When gamma-TiAl (at 20 GPa) is calculated with MACE-MPA-0 (machine-learned potential) (remark: without LO-TO splitting), the highest-frequency Γ mode without LO–TO splitting is 368 1/cm. When stishovite (SiO₂) (at 4 GPa) is calculated with non-SCC DFTB (tight binding), the volume is 7 Å³ per atom. As measured, SiO2 (P42/mnm) at ambient pressure has a volume of 7.77 Å³/atom (diffraction). When tetragonal B₂PSb in P4̄m2 (at 2 GPa) is calculated with GW (G₀W₀@PBEsol), the calculated minimum direct band gap is 1.153 eV. When cubic antiperovskite MgCNi₃ (-2% biaxial strain in the (001) plane) is calculated with DFT (LDA), the D(E) averaged from about 0.2 eV below to about 0.2 eV above E_F is 0.824 states/eV per atom, the E(ε) − E(0) is 11.76 meV/atom and the half-trace of the in-plane stress tensor (compression negative) is -9.307 GPa. We ran DFT-PBEsol on LiBSiO4 in I-4 (+0.8% biaxial strain in the (001) plane) and found that its min. optical phonon freq. at Γ (imag. as negative) is 257.1 1/cm, its mean phonon thermal conductivity κ_ph at a temperature of 300 K is 22.42 W/m-K, its κ_lat ⊥ c at room temperature is 23.33 W/m-K, its c-axis phonon thermal conductivity κ_ph at room temperature is 20.61 W/m-K and its mean κ_lat of the monoisotopic crystal at room temperature is 22.84 W/m-K. We ran PET-OMAD-S (machine-learned potential) on rock-salt CaSe in Fm-3m (at 4 GPa) and found that its mean phonon thermal conductivity κ_ph at a temperature of 300 K is 22.42 W/m-K and its mean κ_lat of the monoisotopic crystal at room temperature is 24.41 W/m-K. We ran DFT (r2SCAN) on α-Zr in P6₃/mmc (at 6 GPa) and found that its basal-plane ρλ is 16.14 10⁻¹⁶ Ω m² and its ρ × λ parallel to the c axis is 10.52 10⁻¹⁶ Ω m². We ran DFT (LDA) on tetragonal TiSiC₂ in P4̄m2 and found that its formation energy from the elements is -0.1 eV atom⁻¹. When ScAlN2 in P3m1 (+2.4% biaxial strain in the (0001) plane) is calculated with DFT-PBEsol, the S-wave velocity of the polycrystalline material is 3.396 km s⁻¹ and the Θ_D (elastic) is 492.3 K. We ran MACE-MPA-0 (machine-learned potential) on tetragonal Ta₃Ru₂W in P4/mmm (remark: without LO-TO splitting) and found that its highest-frequency Γ mode without LO–TO splitting is 179 1/cm. We ran DFT-PBE on tetragonal B₃N₂Sb in I4̄m2 and found that its formation energy from the elements is 0.1 eV atom⁻¹. When B1 ZrC (at 1.5 GPa) is calculated with PET-OMAD-S (machine-learned potential), the speed of sound (longitudinal, polycrystalline) is 7.850 km s⁻¹, the S-wave velocity of the polycrystalline material is 4.568 km s⁻¹ and the Θ_D (elastic) is 647.8 K. Measurements on ZrC (Fm-3m) at ambient pressure find a longitudinal speed of sound of 8.24 km/s (298 K) and a Debye temperature of 587 K (diffraction). When BeZn2S3 in P3m1 (+1% biaxial strain in the (10-10) plane) is calculated with DFT-PBEsol, the volume is 18 Å³ per atom. We ran PET-OMAD-S (machine-learned potential) on β-Mg₃As₂ and found that its C44 is 26.28 GPa, its Poisson's ratio (Voigt–Reuss–Hill average) is 0.303, its speed of sound (longitudinal, polycrystalline) is 4.962 km s⁻¹, its S-wave velocity of the polycrystalline material is 2.640 km s⁻¹ and its Θ_D (elastic) is 318.4 K. We ran mBJ on T2-MgAl₂C₂ (+2% uniaxial strain along [11-20], other dimensions held) and found that its calculated VBM–CBM gap is 2.3 eV. We ran rev-vdW-DF2 on hexagonal SiC in P6̄m2 (-1.5% biaxial strain in the (0001) plane) and found that its G_H is 58.07 GPa, its E_Hill is 147.6 GPa, its C11 is 570.4 GPa, its C12 is 220.6 GPa and its C13 is 8.66 GPa. Experimentally, unstrained SiC (hexagonal, P63mc) has a Young's modulus of 480 GPa (293 K). Experimentally, unstrained SiC (phase not stated) has a shear modulus of 168 GPa (298 K). We ran DFT-PBE on CsCl-type IrGa in Pm3̄m and found that its speed of sound (longitudinal, polycrystalline) is 4.237 km s⁻¹, its S-wave velocity of the polycrystalline material is 1.643 km s⁻¹ and its Θ_D (elastic) is 228.5 K. When ZnSe in Fm-3m is calculated with DFT-PBEsol, the bulk modulus is 84 GPa. Experiment gives ZnSe (zincblende, F-43m) a bulk modulus of 62.4 GPa. When antifluorite Li2S in Fm-3m is calculated with DFT-PBE, the speed of sound (longitudinal, polycrystalline) is 7.185 km s⁻¹, the S-wave velocity of the polycrystalline material is 4.487 km s⁻¹ and the Θ_D (elastic) is 590.6 K. We ran PET-OMAD-S (machine-learned potential) on trigonal B₂AlP₂Sb in P3m1 and found that its volume is 17 Å³ per atom. We ran DFT (r2SCAN) on tetragonal VWGe₄ in P4/mmm and found that its ρ × λ parallel to the c axis is 41.21 10⁻¹⁶ Ω m². When zincblende AlAs in F4̄3m (-2.4% uniaxial strain along [110]) is calculated with DFT-PBEsol, the min. optical phonon freq. at Γ (imag. as negative) is 355.9 1/cm, the mean phonon thermal conductivity κ_ph at a temperature of 300 K is 70.57 W/m-K and the mean κ_lat of the monoisotopic crystal at room temperature is 70.57 W/m-K. As measured, unstrained AlAs (zincblende, F-43m) has a thermal conductivity of 0.91 W/(cm K) (300 K). When fcc Pd (+0.75% biaxial strain in the (001) plane) is calculated with DFT (r2SCAN), the phonon-induced electrical resistivity parallel to the basal plane at room temperature is 9.727 μΩ cm, the ρ_ph(300 K) along c is 9.937 μΩ cm, the total EPC strength λ is 0.402 and the electronic mean free path ℓ at room temperature is 7.639 nm. In experiments on unstrained Pd (Fm-3m), the resistivity is 10.8 μΩ cm (293 K) and the resistivity is 10.8 μΩ cm (bulk value). When B1 CaS is calculated with DFT-PBE, the G_H is 39.41 GPa, the E_Hill is 96.12 GPa, the C11 is 123.6 GPa, the C12 is 23.88 GPa and the C44 is 33.65 GPa. We ran hybrid DFT (HSE06) on tetragonal In₂SbP in P4̄m2 (remark: doubtful: it includes the strain energy of another functional's geometry) and found that its alloy formation enthalpy from the F4̄3m parent compounds InP and InSb is 52.60 meV/atom. We ran DFT-PBEsol on CsCl-type RuAl (-0.75% biaxial strain in the (111) plane) and found that its resistivity ρ at 300 K is 7 μΩ cm. Experimentally, unstrained RuAl (Pm-3m) has a resistivity of 14.3 μΩ cm (polycrystal, 300 K, van der Pauw). When rocksalt NaCl in Fm3̄m is calculated with DFT-PBE, the volume is 23 Å³ per atom. When it is measured, the volume is 21.99 Å³/atom (293 K, diffraction). We ran DFT (r2SCAN) on cubic BN (-3% uniaxial strain along [110]) and found that its volume is 6 Å³ per atom. As measured, unstrained BN (F-43m) has a volume of 5.91 Å³/atom (diffraction). We ran DFT (LDA) on cubic TiCl₂ in Fm3̄m and found that its magnetic moment per atom is 0.7 μB/atom. When MoSi2-type AlAu₂ is calculated with DFT-PBEsol, the calculated VBM–CBM gap is 0.0 eV. Experiment gives AlAu2 (phase not stated) a band gap of 0 eV (metallic, no gap). We ran PET-OMAD-S (machine-learned potential) on tetragonal Ga₂AlAs₂Sb in I4̄m2 and found that its volume is 25 Å³ per atom. When alpha-GeTe is calculated with DFT-PBEsol, the G_H is 33.51 GPa, the E_Hill is 80.28 GPa, the C11 is 106.8 GPa, the C12 is 18.85 GPa and the C13 is 25.97 GPa. Experimentally, it has a shear modulus of 20 GPa (resonant ultrasound spectroscopy at room temperature) and a Young's modulus of 50.9 GPa (resonant ultrasound spectroscopy at room temperature).